Simulation summary

SnSrTl<sub>2</sub>Se<sub>3</sub> [R3m]
functional: r2SCAN+rVV10
volume: 30 Å³ per atom

RbAuO [I4/mmm]
functional: HSE
volume: 25 Å³ per atom

MoK<sub>2</sub>Se<sub>4</sub> [Pnma]
functional: r2SCAN+rVV10
volume: 30 Å³ per atom

B2 PdMg
functional: r²SCAN
volume: 16 Å³ per atom
observed: volume = 15.78 Å³/atom (diffraction)

SnZrN<sub>2</sub> [R3m]
functional: r²SCAN
volume: 17 Å³ per atom

RuSc<sub>3</sub> [I-42m]
functional: GGA-PBEsol
volume: 20 Å³ per atom

Au<sub>2</sub>BaGeS<sub>4</sub> [I222]
functional: r2SCAN+rVV10
volume: 25 Å³ per atom

Li<sub>2</sub>SeCl<sub>6</sub> [P-31m]
functional: r2SCAN+rVV10
volume: 21 Å³ per atom